L21 HoAu2In: theory against experiment

### Lattice constant a
| source | value | notes |
|---|---|---|
| measured | 6.87 Å | - |
| PBEsol | 6.895 Å | calculated |

### Volume
| source | value | notes |
|---|---|---|
| measured | 20.27 Å³/atom | diffraction |
| PBEsol | 20.49 Å³/atom | calculated |
| r2SCAN | 20.65 Å³/atom | calculated |
| MACE-MPA-0 (machine-learned potential) | 21.31 Å³/atom | calculated |